DFT results

InMo3Te3 in P63/m; r2SCAN+rVV10; bulk modulus: 43 GPa
YbNiSn in Pnma; r2SCAN+rVV10; bulk modulus: 87 GPa
O6 Sb2 U1 in C2/m, #12; r2SCAN+rVV10; bulk modulus: 49 GPa
Mg4 Sn2 Sr1 in P4_2/mnm, #136; DFT (r2SCAN); bulk modulus: 42 GPa
chalcopyrite CdGeAs2; DFT (r2SCAN); bulk modulus: 61 GPa [experiment: bulk modulus = 69.9 GPa (from the measured elastic constants of Hailing et al. 1982)]
Nb2 O6 Sr1 Ti2 in P4/mmm, #123; DFT (r2SCAN); bulk modulus: 196 GPa
ScTiN2 in I41/amd; DFT (r2SCAN); bulk modulus: 252 GPa
Hf4Mn2In5 in Pbam; DFT (r2SCAN); bulk modulus: 95 GPa
Ge1 Te4 Ti1 in Cmc2_1, #36; r2SCAN+D4; bulk modulus: 27 GPa
HfZr2N2H in P-3m1; r2SCAN+rVV10; bulk modulus: 212 GPa
CsCuZrS3 in Cmcm; r2SCAN+rVV10; bulk modulus: 47 GPa
Cu4 Ge2 S7 Zn1 in Cc, #9; DFT (r2SCAN); bulk modulus: 81 GPa
Cs2 Mn3 S4 in Ibam, #72; r2SCAN+rVV10; bulk modulus: 32 GPa
Al7 Cr1 O48 Ta16 in Fmmm, #69; DFT (r2SCAN); bulk modulus: 257 GPa
Mo5SiB2 T2 phase; DFT (r2SCAN); bulk modulus: 285 GPa [experiment: bulk modulus = 277 GPa (single crystal, isotropic average of single-crystal elastic constants)]
As1 Cu1 Se1 in Pbcn, #60; DFT (r2SCAN); bulk modulus: 68 GPa
Y2PbO in I-42d; DFT (r2SCAN); bulk modulus: 69 GPa
Cu1 In1 S4 Si1 in I-4, #82; r2SCAN+rVV10; bulk modulus: 49 GPa
Ca1 Cr1 O12 P3 Ti1 in R3c, #161; r2SCAN+U; bulk modulus: 140 GPa
Cs2 Hf1 Se3 in Cmcm, #63; r2SCAN+rVV10; bulk modulus: 24 GPa
Ga2 Lu1 Ni1 in Cmcm, #63; DFT (r2SCAN); bulk modulus: 112 GPa
Rb3Mo15Se17 in P63/m; DFT (r2SCAN); bulk modulus: 34 GPa
Pd7 Sc1 Si2 in I4/mmm, #139; DFT (r2SCAN); bulk modulus: 170 GPa
FePt3Be2 in P4/mmm; DFT (r2SCAN); bulk modulus: 224 GPa